Computed values

[DFT-r2SCAN] CsSnTe2 (space group I4/mcm): calculated band gap = 0.00 eV
[r2SCAN+D3(BJ)] monoclinic Ag₂SnSbSe₄ (space group P2/m), biaxial ε_∥ = -3.6%, (001) plane: calculated band gap = 0.00 eV
[DFT-r2SCAN] tetragonal Pd₆AuCu (space group P4/mmm), uniaxial [001] strain of -1.2%: calculated band gap = 0.00 eV
[ωB97X] triclinic C₂₄H₁₅F₆O₈PTe₈ (space group P1̄) (remark: doubtful): calculated band gap = 3.39 eV
[SCAN] trigonal B₂PAs (space group P3m1), +2.4% (0001) biaxial strain, out-of-plane dimension fixed: calculated band gap = 1.21 eV
[HISS+SOC] monoclinic Sc₂TaC₂ (space group C2/c), biaxial ε_∥ = -3%, (001) plane: calculated band gap = 0.00 eV
[DFT-HSE06] BaPdBN (space group P4/nmm), on the lattice of CaPdBN: calculated band gap = 0.00 eV
[DFT-HSE06] MnGe (space group P213), -3% uniaxial strain along [001]: calculated band gap = 0.00 eV [lab value: unstrained MnGe (P213): band gap = 0 eV (a metal, no gap)]